Computed values

Formula  Symmetry  System  Functional  Remark  Result  measured
monoclinic AgAlTiS4  C2, No. 5  -  rSCAN  -  conduction-band effective mass 0.90 mₑ  -
orthorhombic Al2B2NAs3  Amm2, No. 38  -  vdW-DF3-opt1  -  density of states within about 0.2 eV of the Fermi energy 0.140 states/eV per atom  -
monoclinic C4H3BrN2  P2_1/c, No. 14  at 3 GPa  r2SCAN+D3(BJ)  -  largest H–ligand distance in the first coordination shell 1.085 Å; ΔV/V_0 -14.51 %  -
tetragonal PdCoFe4  P4/mmm, No. 123  -  DFT-r2SCAN  -  density of states within about 0.2 eV of the Fermi energy 0.678 states/eV per atom; electron spin polarization in an energy window around E_F -65.58 %; largest on-site spin moment 3.001 Bohr magnetons  -
rhombohedral Co4NiCu3  R-3m, No. 166  at 5 GPa  DFT-r2SCAN  -  density of states within about 0.2 eV of the Fermi energy 0.791 states/eV per atom; electron spin polarization in an energy window around E_F -64.07 %; largest on-site spin moment 1.851 Bohr magnetons  -
monoclinic TiW2NiSi4  Pm, No. 6  -  GAM  doubtful: it includes the strain energy of another functional's geometry  formation energy per atom -0.6 eV atom⁻¹  -
orthorhombic Rh5RuAl6  Cmmm, No. 65  -  MS0  -  volume 13 Å³ per atom  -
orthorhombic TiNiSi4  F222, No. 22  -  vdW-DF  doubtful: it includes the strain energy of another functional's geometry  formation energy per atom 0.0 eV atom⁻¹  -
Bi2SbGaTe6  R3m  -  r2SCAN+D3(BJ)-ATM  -  density of states within about 0.2 eV of the Fermi energy 0.091 states/eV per atom  -
monoclinic ordered GeSe0.25Te0.75  Pm, No. 6  +1.6% uniaxial strain along [100], other dimensions held  r2SCAN+rVV10  -  average nearest-neighbor distance 2.739 Å; minimum first-shell coordination distance d_min of Te 2.795 Å; largest Te–ligand distance in the first coordination shell 3.300 Å  -
orthorhombic MoRu4Al3  Fmmm, No. 69  -  DFT-r2SCAN  -  volume 14 Å³ per atom  -
CsCl3  R-3m  -  PET-OMat-S (machine-learned potential)  -  lowest zone-centre optic mode frequency (negative when imaginary) 38.39 cm-1  -
GeBr3  R-3  -  MACE-MPA-0+D3(BJ) (machine-learned potential)  -  volume 36 Å³ per atom  -
orthorhombic SnPb2TeO4Br2  Amm2, No. 38  -1.2% biaxial strain in the (100) plane  DFT-HSE06  -  volume 20 Å³ per atom  -
cubic Hf3Pt  Pm-3n, No. 223  -  DFT-HSE06  -  density of states within about 0.2 eV of the Fermi energy 0.694 states/eV per atom  -
rhombohedral NaGdO2  R-3m, No. 166  -  DFT-r2SCAN  -  volume 14 Å³ per atom  NaGdO2 (I41/amd): volume 14.28 Å³/atom (diffraction)
monoclinic VReNbS6  Cm, No. 8  -  DFT (LDA)  -  density of states within about 0.2 eV of the Fermi energy 0.440 states/eV per atom  -
monoclinic VAu4  C2/m, No. 12  +3% biaxial strain in the (100) plane  DFT-r2SCAN  doubtful: the cells may be in different spin or electronic states, so their differences needn't come from the stated change  lattice parameter along the a axis 9.105 Å; cell parameter along the c axis 6.267 Å; average nearest-neighbor distance 2.833 Å; minimum first-shell coordination distance d_min of V 2.846 Å; largest V–ligand distance in the first coordination shell 2.946 Å; strain perpendicular to the (100) plane -3.906 %  -
monoclinic Al2Se3S2  Cm, No. 8  +1% uniaxial strain along [010]  PET-OMAD-S+D3(BJ) (machine-learned potential)  -  volume 21 Å³ per atom  -
trigonal TiSb2O6F2  P-3m1, No. 164  -  SevenNet-0+D3(BJ) (machine-learned potential)  doubtful: it relaxed to a cell whose proportions differ from the given one's by over 8%  formation energy per atom -1.8 eV atom⁻¹  -
cubic Ni3AgO4  Fm-3m, No. 225  -  DFT-r2SCAN  -  magnetic moment per atom 0.1 μB per atom  -
tetragonal Y4RuNi3  I4/mmm, No. 139  +1.5% biaxial strain in the (001) plane  r2SCAN+SOC  -  density of states within about 0.4 eV of the Fermi energy 0.614 states/eV per atom  -
rhombohedral Ba4Pd4Li3AgZn4  R3m, No. 160  -  PET-OMat-S (machine-learned potential)  -  C44 8.80 GPa; Poisson's ratio (Voigt–Reuss–Hill average) 0.338; polycrystalline longitudinal sound velocity 3.069 km s⁻¹; isotropic aggregate V_S 1.520 km s⁻¹; θ_D from the mean sound velocity 173.1 K  -
rhombohedral KLiTlAs  R3m, No. 160  on the lattice of KLiTlSb  DFT-HSE06  -  calculated electronic band gap 0.9 eV  -
Ba2PbBi2  Cmc21  -  DFT-HSE06  -  calculated minimum direct band gap 0.632 eV  -
hexagonal diamond Si  P63/mmc  -2.4% biaxial strain in the (11-20) plane  DFT (LDA)  -  volume 19 Å³ per atom  unstrained Si (Fd-3m): volume 20.02 Å³/atom (298 K, diffraction)
tetragonal Lu5IrIn4  P4/mmm, No. 123  -  DFT-r2SCAN  -  volume 24 Å³ per atom  -
CaCuOSe  P4/nmm  -  SevenNet-0 (machine-learned potential)  -  formation energy per atom -1.2 eV atom⁻¹  -
Mg2Hf2Sc  I4/mmm  -  SevenNet-0 (machine-learned potential)  -  Hill shear modulus 13.21 GPa; E_VRH 37.25 GPa; C11 93.21 GPa; C12 66.17 GPa; C13 64.92 GPa; C33 67.02 GPa  -
B2 TiPt  Pm-3m, No. 221  -  RPA@r2SCAN  -  formation energy per atom -0.8 eV atom⁻¹  -
α-CsPbI3  Pm-3m, No. 221  -  DFT-PBEsol  -  conduction-band effective mass 0.15 mₑ  -
monoclinic AlSbSe  P2_1/m, No. 11  on the lattice of AlBiSe  HSE06+D3  -  average nearest-neighbor distance 2.509 Å; mean Sb-site bond distance (CN = 3) 2.773 Å  -